First-principles data

compound  space group  case  theory  remark  EA [eV]  expt.
rutile GeO2  P4_2/mnm  (100) facet, film 4.5 angstroms in thickness  r²SCAN  -  6.07  -
Ta2O5  Pmmn  (100) facet, film 7.7 angstroms in thickness  PBEsol  -  3.91  Ta2O5 (phase not stated): electron affinity 3.3 eV
ordered Mg0.2Zn0.8O  C2/m  (100) facet, film 4.3 angstroms in thickness  r²SCAN+D4  -  4.89  Mg0.2Zn0.8O (P63mc): electron affinity 3.7 eV (film, UPS and UV-vis Tauc gap)
ordered Sn0.25Si0.75  R3m  (11-20) facet, H-capped slab of thickness 6.1 Å  HSE06  -  3.13  -
ordered GaP0.2As0.8  R3m  (11-20) facet, film 7.9 angstroms in thickness  WC  -  3.94  -
SnSi2Ge3  I-4m2  (100) facet, H-capped slab of thickness 4.1 Å  PBE  -  3.22  -
Pb4CdSTe4  R3m  (11-20) facet, film 4.4 angstroms in thickness  SCAN  -  3.66  -
ordered CdSe0.2Te0.8  R3m  (010) facet, film 6.8 angstroms in thickness  PBEsol  -  3.85  -
hexagonal diamond Sn  -  (0001) facet, H-capped slab of thickness 3.9 Å  LDA  -  4.73  -
SnSSe  P3m1  sheet, 5-layer slab  PBE+D3(BJ)  doubtful  5.56  -
Ga3PAs2  P3m1  (11-20) facet, film 9.9 angstroms in thickness  PBE0@PBE  -  3.73  -
Mg2CdZnO4  P3m1  (11-20) facet, film 6.7 angstroms in thickness  SCAN  -  4.02  -
ordered Si0.5Ge0.5  P3m1  (11-20) facet, H-capped slab of thickness 3.9 Å  PBEsol  -  2.91  -
Ge3SSeTe  Cm  (010) facet, film 4.0 angstroms in thickness  PBEsol  -  4.15  -
Sb2SeTe2  Cm  (010) surface, 4.2 Å film  PBE  -  3.51  -
NbN  I4_1md  (110) facet, film 5.1 angstroms in thickness  r²SCAN  -  2.70  -
PbCdTe2  R-3m  (11-20) surface, 6.7 Å film  PBE  -  4.52  -
wurtzite CdSe  -  (10-10) facet, film 7.6 angstroms in thickness  PBE  -  4.39  CdSe (hexagonal, P63mc): electron affinity 4.95 eV
HgZn2Se3  Imm2  (100) facet, film 6.1 angstroms in thickness  PBEsol  -  4.14  -
rock-salt ZnO  Fm-3m  (110) surface, 9.1 Å film  HSE06  -  4.57  ZnO (P63mc): electron affinity 4.42 eV (photoemission ionisation energy minus band gap)
3R-WS2  R3m  sheet, 3 layers  r²SCAN+D3(BJ)  doubtful  3.96  -
Cd2SnO4  Pbam  (010) facet, film 10.0 angstroms in thickness  LDA  -  5.72  -
zinc-blende GaP  -  (110) facet, film 9.6 angstroms in thickness  r²SCAN  -  4.37  electron affinity 3.74 eV ((110) face, photoemission ionisation energy less the band gap)
WTe2  -  sheet  LDA  -  3.72  -